Calculations on BiF2N2Sb (C2/c) with DFT (LDA) (remark: doubtful) yield a m_h* (harmonic average over directions) of 0.733 m_e.
With TPSS, we obtain for molybdenum tungsten sulfide (MoW3S12) (P4) a m_h* (harmonic average over directions) of 1.669 m_e.
With r²SCAN+rVV10, we obtain for scandium aluminum indium nitride (Sc2AlInN4) (Pmm2) (remark: doubtful) a m_h* (harmonic average over directions) of 0.580 m_e.
With DFT (LDA), we obtain for AlAsGaIn2P3 (Amm2) a m_h* (harmonic average over directions) of 0.161 m_e.
Calculations on Cd2GeO6Si (R3) with PBE+D3(BJ) (remark: doubtful) yield a m_h* (harmonic average over directions) of 2.432 m_e.
With PBEsol+D3(BJ), we obtain for potassium sodium indium telluride (KNa3In4Te8) (P422) a m_h* (harmonic average over directions) of 0.518 m_e.
With DFT (PBEsol), we obtain for Ge2HfO16Si2Sn3 (Pmm2) a m_h* (harmonic average over directions) of 1.434 m_e and a formation energy referenced to the Immm phases of Sn2SiGeO8 and Hf2SiGeO8 of 5.163 meV atom⁻¹.
Calculations on BrClCs2 (R-3m) with DFT (PBE) (remark: doubtful) yield a m_h* (harmonic average over directions) of 2.405 m_e.
Calculations on a sheet of WMoSSe3 (Pmn21) (1 layer) with r²SCAN+D3(BJ) yield a m_h* (harmonic average over directions) of 0.509 m_e.
With DFT (PBE), we obtain for SnSiO4 (P2) (remark: doubtful) a m_h* (harmonic average over directions) of 5.936 m_e.
With DFT (PBE), we obtain for lead zirconium tin oxide (Pb2ZrSnO6) (Fm-3m) (remark: doubtful) a m_h* (harmonic average over directions) of 1.614 m_e.
With PBE+D3(BJ), we obtain for 4H-SnS2 (P63mc) a m_h* (harmonic average over directions) of 0.756 m_e.
Calculations on C5Si4Sn (Imm2) with revPBE yield a m_h* (harmonic average over directions) of 0.577 m_e.
With LAK, we obtain for InGaAlP3 (P3m1) a m_h* (harmonic average over directions) of 0.312 m_e.
Calculations on Al3As3GaSb (Pm) with DFT (PBEsol) (remark: doubtful: the gap is so narrow that the bands may be inverted) yield a m_h* (harmonic average over directions) of 0.174 m_e.
Calculations on strontium calcium tin germanide (Sr4Ca4Sn3Ge) (Pm) with DFT (PBEsol) (remark: doubtful: the gap is so narrow that the bands may be inverted) yield a m_h* (harmonic average over directions) of 0.351 m_e.
Calculations on indium aluminum arsenide (In2Al3As5) (Imm2) with DFT (LDA) yield a m_h* (harmonic average over directions) of 0.134 m_e.
Calculations on BiSbSe2Te (R3m) with WC (remark: doubtful: the gap is so narrow that the bands may be inverted) yield a m_h* (harmonic average over directions) of 0.121 m_e.
With DFT (r2SCAN), we obtain for scandium iron oxide (ScFeO3) (R32) (remark: not the ground state) a m_h* (harmonic average over directions) of 1.590 m_e and a maximum local spin moment of 4.104 μ_B. Experimentally, ScFeO3 (R3c) has an ordered moment of 3.71 μB (for Fe, roughly, at 5 K).
Calculations on yttrium scandium aluminum nitride (Y2ScAlN4) (R3m) with DFT (PBE) (remark: doubtful: the gap is so narrow that the bands may be inverted) yield a m_h* (harmonic average over directions) of 0.410 m_e.
Calculations on zinc cadmium tin oxide (ZnCdSn2O6) (Cm) with DFT (PBEsol) (remark: doubtful) yield a m_h* (harmonic average over directions) of 2.239 m_e.
With rev-vdW-DF2, we obtain for an ultrathin sheet of S3SeSn2 (Cm) (2 layers) a m_h* (harmonic average over directions) of 0.457 m_e.
Calculations on sodium lithium silver iodide (NaLiAg6I8) (F-43m) with PBE+D3(BJ) yield a m_h* (harmonic average over directions) of 0.547 m_e.
With LAK, we obtain for Se5Te (C2) a m_h* (harmonic average over directions) of 0.354 m_e.
Calculations on Ge4SnSiN8 (R3m) with DFT (PBE) yield a m_h* (harmonic average over directions) of 0.747 m_e, a G_Hill of 152.8 GPa, a Young's modulus (Voigt–Reuss–Hill average) of 369.1 GPa, a single-crystal elastic constant C11 of 443.7 GPa, a single-crystal elastic constant C12 of 116.4 GPa and a single-crystal elastic constant C13 of 79.84 GPa.
Calculations on Cd3F2Br4 (I4/mmm) with GLLB-SC (remark: doubtful) yield a m_h* (harmonic average over directions) of 1.700 m_e.
Calculations on NaLiTaNbO6 (R3) with DFT (PBE) yield a m_h* (harmonic average over directions) of 2.992 m_e and a formation energy referenced to the R3 phases of NaLiTa2O6 and NaLiNb2O6 of 2.525 meV atom⁻¹.
Calculations on an ultrathin sheet of P-AuBr (3 layers) with vdW-DF-cx (remark: doubtful) yield a m_h* (harmonic average over directions) of 0.501 m_e.
Calculations on an ultrathin sheet of hafnium zirconium sulfide (HfZrS4) (P2/m) (2 layers) with GLLB-SC yield a m_h* (harmonic average over directions) of 0.314 m_e.
With optB88-vdW, we obtain for an ultrathin sheet of HfSSe (P21/m) (3 layers) a m_h* (harmonic average over directions) of 0.209 m_e.
Calculations on a sheet of PbSnS2 (P21/m) (2 layers) with DFT (LDA) yield a m_h* (harmonic average over directions) of 0.383 m_e.
With DFT (LDA), we obtain for indium aluminum arsenide (In3Al2As5) (Imm2) a m_h* (harmonic average over directions) of 0.068 m_e.